Simulation summary

DFT (r2SCAN) predicts that SnGaKS4 [#82] (remark: without LO-TO splitting) has a top zone-centre optical mode of 369 cm^-1.
DFT (PBEsol) predicts that Al3InN4 [#25] (remark: without LO-TO splitting) has a top zone-centre optical mode of 732 cm^-1.
PET-OMat-S (machine-learned potential) predicts that Zn3HfTi2N6 [C2/m] (remark: without LO-TO splitting) has a top zone-centre optical mode of 687 cm^-1.
DFT (r2SCAN) predicts that K3H2F [#71] (1.5 GPa) (remark: without LO-TO splitting) has a top zone-centre optical mode of 759 cm^-1.
hybrid DFT (HSE06) predicts that La2NiZn [Amm2] (at 6 GPa) (remark: without LO-TO splitting) has a top zone-centre optical mode of 200 cm^-1.
PET-OMat-S (machine-learned potential) gives β-W (+1.5% isotropic strain within the (001) plane) (remark: without LO-TO splitting) a top zone-centre optical mode of 231 cm^-1.
DFT (PBEsol) gives GaAl3N4 [P-43m] (remark: without LO-TO splitting) a top zone-centre optical mode of 703 cm^-1.
DFT (PBEsol) predicts that CdLuNO [Pmma] (remark: without LO-TO splitting) has a top zone-centre optical mode of 529 cm^-1.
DFT (PBEsol) predicts that HgLi2GeTe4 [#121] (remark: without LO-TO splitting) has a top zone-centre optical mode of 353 cm^-1.
DFT (PBEsol) gives SnTi2Mg [#123] (remark: without LO-TO splitting) a top zone-centre optical mode of 300 cm^-1.
EAM (force field) gives TiCu5 [Cmmm] (on the lattice of TiPt5) (remark: without LO-TO splitting) a top zone-centre optical mode of 199 cm^-1.
DFT (r2SCAN) gives Ga4Ti2Lu [#139] (uniaxial [001] strain of +3.6%) (remark: without LO-TO splitting) a top zone-centre optical mode of 288 cm^-1.
hybrid DFT (HSE06) predicts that BiFeLa3 [#160] (remark: without LO-TO splitting) has a top zone-centre optical mode of 138 cm^-1.
DFT (PBEsol) gives AgPdSc2 [#225] (remark: without LO-TO splitting) a top zone-centre optical mode of 228 cm^-1.
DFT (r2SCAN) predicts that Si3Ni2 [#71] (with the lattice vectors of Al3Ni2) (remark: without LO-TO splitting) has a top zone-centre optical mode of 275 cm^-1.
hybrid DFT (HSE06) gives Nb6AlBi [Pm-3] (on the lattice of Nb6InBi) (remark: without LO-TO splitting) a top zone-centre optical mode of 251 cm^-1.
Experimentally, CuGaS2 (chalcopyrite, I-42d) has a highest zone-centre phonon of 372 cm⁻¹ (Raman spectroscopy). MACE-MPA-0 (machine-learned potential) predicts that CuGaS2 [R-3m] (remark: without LO-TO splitting) has a top zone-centre optical mode of 432 cm^-1.
PET-OMat-S (machine-learned potential) predicts that Pt3Ta4 [#191] (remark: without LO-TO splitting) has a top zone-centre optical mode of 271 cm^-1.
SevenNet-l3i5 (machine-learned potential) predicts that Fe3SnGe2 [#191] (uniaxial [11-20] strain of -0.5%) (remark: without LO-TO splitting) has a top zone-centre optical mode of 278 cm^-1.
Measurements on VO2 (low-temperature phase, P21/c) find a highest zone-centre phonon of 710 cm⁻¹ (infrared-active, E perpendicular to a_m, infrared spectroscopy). rVV10 gives VO2 [P63mc] (remark: without LO-TO splitting) a top zone-centre optical mode of 607 cm^-1.
DFT (PBEsol) predicts that HfGeS [#129] (remark: without LO-TO splitting) has a top zone-centre optical mode of 306 cm^-1.
PBEsol+SOC predicts that InY2RbS4 [#187] (remark: without LO-TO splitting) has a top zone-centre optical mode of 305 cm^-1.
hybrid DFT (HSE06) predicts that Cu3Pt [#221] (uniaxial [110] strain of +2%) (remark: without LO-TO splitting) has a top zone-centre optical mode of 224 cm^-1.
HISS gives CsBrCl2 [R-3m] (remark: without LO-TO splitting) a top zone-centre optical mode of 290 cm^-1.